Q: What does HSE06 hybrid DFT give for Ru2CoPt4Cu (P4/mmm)?
A: The mean density of states in a window of roughly ±0.2 eV centred on EF is 0.438 states/eV per atom, the degree of spin polarisation around EF is 8.02 % and the largest single-site spin moment (m_max) is 2.414 Bohr magnetons.

Q: What does HSE06 hybrid DFT give for trigonal Co₃AgAl₄ (P3m1) (using the Co₃CuAl₄ cell parameters)?
A: The mean density of states in a window of roughly ±0.2 eV centred on EF is 0.240 states/eV per atom, the degree of spin polarisation around EF is 18.98 % and the largest single-site spin moment (m_max) is 1.941 Bohr magnetons.

Task: estimate the HSE06 hybrid DFT result for TiIrCuIn (F-43m) (+1.6% biaxial strain in the (111) plane).
Answer: mean density of states in a window of roughly ±0.2 eV centred on EF 0.620 states/eV per atom and average Fermi velocity 4.029 10⁵ m/s

Task: estimate the r2SCAN meta-GGA result for Mo2TaNbAs6 (Cm) (at 3 GPa).
Answer: mean density of states in a window of roughly ±0.2 eV centred on EF 0.423 states/eV per atom

Task: estimate the DFT (PBEsol) result for rhombohedral TiAlBr₆ (R3̄).
Answer: mean density of states in a window of roughly ±0.2 eV centred on EF 0.555 states/eV per atom, degree of spin polarisation around EF 99.73 %, Voigt–Reuss–Hill shear modulus 25.02 GPa, aggregate Young's modulus Y (VRH) 59.79 GPa, elastic modulus C11 57.35 GPa and elastic modulus C12 9.67 GPa

Task: estimate the optB88-vdW+SOC result for tetragonal FePdMn₂N (P4/mmm).
Answer: mean density of states in a window of roughly ±0.2 eV centred on EF 1.079 states/eV per atom, largest single-site spin moment (m_max) 2.692 Bohr magnetons and maximum absolute local orbital moment 0.049 Bohr magnetons

Q: What does HSE06 hybrid DFT give for cubic LaCuO₃ (pressurized to 4 GPa)?
A: The mean density of states in a window of roughly ±0.2 eV centred on EF is 0.172 states/eV per atom.

Task: estimate the rev-vdW-DF2 result for Pt3SSe3Te2 (Cm) (-1% biaxial strain in the (001) plane).
Answer: mean density of states in a window of roughly ±0.2 eV centred on EF 0.278 states/eV per atom, E(ε) − E(0) 2.078 meV atom⁻¹ and direction-averaged in-plane stress σip (positive for tension) -1.494 GPa

Q: What does DFT (PBEsol) give for CoPdSn6 (R-3)?
A: The mean density of states in a window of roughly ±0.2 eV centred on EF is 0.616 states/eV per atom.

Task: estimate the HSE06 hybrid DFT result for hexagonal neptunium trifluoride (P6₃/mmc) (remark: doubtful).
Answer: mean density of states in a window of roughly ±0.2 eV centred on EF 1.008 states/eV per atom and degree of spin polarisation around EF 100 %

Task: estimate the HSE06 hybrid DFT result for Nb2MnFeIr2Al2 (P-4m2) (+1.5% biaxial strain in the (001) plane).
Answer: mean density of states in a window of roughly ±0.2 eV centred on EF 0.137 states/eV per atom, degree of spin polarisation around EF 82.35 % and largest single-site spin moment (m_max) 1.936 Bohr magnetons

Task: estimate the DFT-LDA result for TiCo4Pt (F-43m) (-1.5% biaxial strain in the (111) plane, other dimensions held).
Answer: mean density of states in a window of roughly ±0.2 eV centred on EF 1.657 states/eV per atom, degree of spin polarisation around EF -57.08 %, largest single-site spin moment (m_max) 1.152 Bohr magnetons, MAE per atom (> 0 for easy axis) 0.040 meV atom⁻¹, magnetocrystalline anisotropy energy per unit volume (positive values favor an easy axis) 0.569 MJ/m³ and orbital magnetic moment μL of the most magnetic species 0.030 Bohr magnetons

Task: estimate the BLYP result for cubic MnCo₂Ge (Fm3̄m) (under biaxial strain of -0.8% in the (001) plane).
Answer: mean density of states in a window of roughly ±0.2 eV centred on EF 0.357 states/eV per atom, average Fermi velocity 4.830 10⁵ m/s, degree of spin polarisation around EF 82.24 %, largest single-site spin moment (m_max) 3.030 Bohr magnetons, E(ε) − E(0) 0.900 meV atom⁻¹ and direction-averaged in-plane stress σip (positive for tension) -1.551 GPa
In the lab, unstrained MnCo2Ge (Fm-3m) shows an ordered moment of 3.25 μB (for Mn, XMCD).

Q: What does DFT-LDA give for orthorhombic Ga₃PAs₂ (Immm)?
A: The mean density of states in a window of roughly ±0.2 eV centred on EF is 0.498 states/eV per atom.

Q: What does DFT-LDA give for cubic molybdenum monocarbide?
A: The mean density of states in a window of roughly ±0.2 eV centred on EF is 0.660 states/eV per atom and the average Fermi velocity is 5.651 10⁵ m/s.

Task: estimate the HSEsol result for Heusler NbCo₂Al (pressurized to 8 GPa).
Answer: mean density of states in a window of roughly ±0.2 eV centred on EF 0.135 states/eV per atom, degree of spin polarisation around EF 99.54 % and largest single-site spin moment (m_max) 1.291 Bohr magnetons
In experiments on NbCo2Al (Fm-3m) at ambient pressure, the ordered moment is 0.67 μB (for Co).